Mn<sub>13</sub>Al<sub>4</sub>Sb<sub>2</sub>Si<sub>2</sub>O<sub>28</sub> (C2/m) was studied in r2SCAN+U, where its volume per atom equals 11.7 Å³/atom. Measurements on it find a volume of 11.74 Å³/atom (diffraction). Within DFT-r2SCAN, Au<sub>9</sub>Si<sub>2</sub>O<sub>8</sub>(NO<sub>3</sub>) (P1) is found to have a volume per atom of 15.1 Å³/atom. Ag<sub>2</sub>CdIn<sub>2</sub>Sn (R3m) was studied in r2SCAN+rVV10, where its volume per atom equals 23.5 Å³/atom. Zr<sub>13</sub>Ni<sub>26</sub>Si<sub>26</sub>C (I4/m) (NSP calculation) was studied in DFT-r2SCAN, where its volume per atom equals 13.5 Å³/atom.